## rutile IrO2
LAK results
m_spin(Ir): 0.26 μ_B

## ZrIr (Pm-3m)
PBE results
m_spin(Ir): 0.00 μ_B

## alpha-Li2IrO3 (C2/m)
vdW-DF-cx results
m_spin(Ir): 0.50 μ_B
expt.: ordered moment = 0.4 μB (for Ir, 5.9 K, neutron powder diffraction)

## post-perovskite CaIrO3
vdW-DF2 results
m_spin(Ir): 0.40 μ_B

## HoIr (Pm-3m)
HSE06+D3 results
remark: 4f moments left out
m_spin(Ir): 0.26 μ_B

## B2 LuIr (Pm-3m)
vdW-DF2 results
m_spin(Ir): 0.00 μ_B

## honeycomb Na2IrO3
HSE06 results
m_spin(Ir): 0.49 μ_B
expt.: ordered moment = 0.22 μB (for Ir, zigzag order, neutron diffraction)

## cubic perovskite BaIrO3
PBE0 results
m_spin(Ir): 0.47 μ_B

## B2 YIr (Pm-3m)
optB86b-vdW results
m_spin(Ir): 0.00 μ_B